Mg4Pd3Zn (space group R-3m) by DFT-r2SCAN → bulk modulus B 91 GPa
BaNiGa2 (space group Cmcm), +1.12% shear strain between [001] and [010] by DFT-r2SCAN → DOS within ~0.2 eV of E_F 0.563 states/eV per atom, E(ε) − E(0) 0.203 meV atom⁻¹, τ_shear 0.268 GPa
CoCa2O3 (space group C2/m) by rigid-ion Morse (force field) (remark: not the ground state) → Debye temperature derived from elastic moduli 569.6 K
InLuSr2Te4 (space group P2/m), external pressure of 3 GPa by HSE12s → calculated band-gap energy 0.00 eV
GaCo2Ir2Mn2Si (space group P-4m2), -0.75% isotropic strain within the (001) plane by HISS → calculated band-gap energy 0.00 eV
Hg3Cd2Te5 (space group I-4m2) by revTPSS → formation energy from the elements -0.20 eV per atom
LuLi3As2 (space group P-3m1) by DFT-r2SCAN → conduction-band effective mass 0.33 m_0
CdGe2ZnO4 (space group Cmmm) by DFT-PBEsol → DOS within ~0.2 eV of E_F 0.075 states/eV per atom
ScIn3O6 (space group R-3), in the unit cell of Y3ScO6 by DFT-PBEsol → conduction-band effective mass 0.22 m_0
C6H3F3 (space group C2/c), external pressure of 1.5 GPa by HSE12 → calculated minimum direct energy gap 5.888 eV, orientationally averaged effective hole mass (harmonic average) 2.972 m_0
Si4CSn3 (space group Cm) by DFT-PBEsol → formation energy from the elements 0.35 eV per atom
Si2CN4 (space group Aea2), -4.5% isotropic strain within the (010) plane by DD-r2SCANH → calculated band-gap energy 7.14 eV
BeRb4AsP (space group P1) by DFT-HSE06 → formation energy from the elements -0.42 eV per atom
Ag2SiSeTe2 (space group Cmc21) by PET-OMat-S+D3(BJ) (machine-learned potential) → cell volume per atom 27.6 Å³ per atom
Nb7In (space group Cmmm), at 3 GPa by DFT-PBEsol → cell volume per atom 17.5 Å³ per atom
ZrHf2Pb2O8 (space group C2/m) by PBE0 → calculated minimum direct energy gap 5.474 eV
C (space group C2/m), uniaxial [100] strain of +0.5% by MEAM (force field) (remark: doubtful: it relaxed to a cell whose proportions differ from the given one's by over 8%) → cell volume per atom 6.0 Å³ per atom; vs experimental value: unstrained C (Fd-3m): volume 5.67 Å³/atom (293 K, diffraction)
Sr3Sb2O8 (space group R-3m) by DFT-PBEsol (remark: doubtful: the cell is unstable against strain in DFT) → single-crystal elastic constant C11 109.9 GPa, single-crystal elastic constant C12 45.44 GPa, single-crystal elastic constant C13 67.45 GPa, single-crystal elastic constant C33 217.5 GPa, single-crystal elastic constant C44 -31.75 GPa
C4H10N2O4 (space group Pccn) by HISS → conduction-band effective mass 2.71 m_0
Al6CuNiIr2 (space group Amm2) by DFT-HSE06 → calculated band-gap energy 0.00 eV
C16H4F6P2Se2 (space group P-1), external pressure of 6 GPa by PET-OMAD-S+D3(BJ) (machine-learned potential) (remark: doubtful: it relaxed to a cell whose proportions differ from the given one's by over 8%) → cell volume per atom 9.9 Å³ per atom
PdBa4 (space group Fdd2) by MACE-MPA-0 (machine-learned potential) → cell volume per atom 54.6 Å³ per atom
TiZrPb2O6 (space group P4/mmm) by WC → cell volume per atom 13.1 Å³ per atom
C2H6S2 (space group P212121) by DFT-PBEsol → calculated minimum direct energy gap 4.038 eV
AlCuTi4 (space group P4/mmm), -0.75% isotropic strain within the (110) plane by LDA (VWN) → DOS within ~0.2 eV of E_F 0.905 states/eV per atom
CuAgCo2 (space group Cm) by EAM (force field) → Hill-averaged shear modulus G_H 40.89 GPa, Young's modulus (Voigt–Reuss–Hill average) 111.4 GPa, highest Γ-point phonon frequency of the simulation cell 274.3 cm^-1, ΔE vs. P4mm order 4.506 meV atom⁻¹, Hill-averaged Poisson ratio 0.363, polycrystalline longitudinal elastic wave velocity v_l 4.551 km/s
MoSe2 (space group C2/m) by rVV10 → formation energy from the elements -0.50 eV per atom; vs experimental value: MoSe2 (P63/mmc): formation enthalpy -234.2 kJ/mol (powder, 298.15 K, fluorine-combustion calorimetry)
InAl5PSb5 (space group P3m1), on the lattice of InGa5PSb5 by DFT-r2SCAN → bulk modulus B 60 GPa
Mo5Ge3 (space group I4/mcm), uniaxial [001] strain of -0.75% by PET-OMAD-S (machine-learned potential) → cell volume per atom 14.7 Å³ per atom
W2SeTe3 (space group Pm), +2.25% isotropic strain within the (001) plane by mBEEF → DOS within ~0.2 eV of E_F 0.197 states/eV per atom
Re3MoO12 (space group Pmmm) by DFT-PBEsol → calculated band-gap energy 0.00 eV
AgLi2AsI6 (space group R-3), external pressure of 4 GPa by DFT-PBEsol → orientationally averaged effective hole mass (harmonic average) 0.436 m_0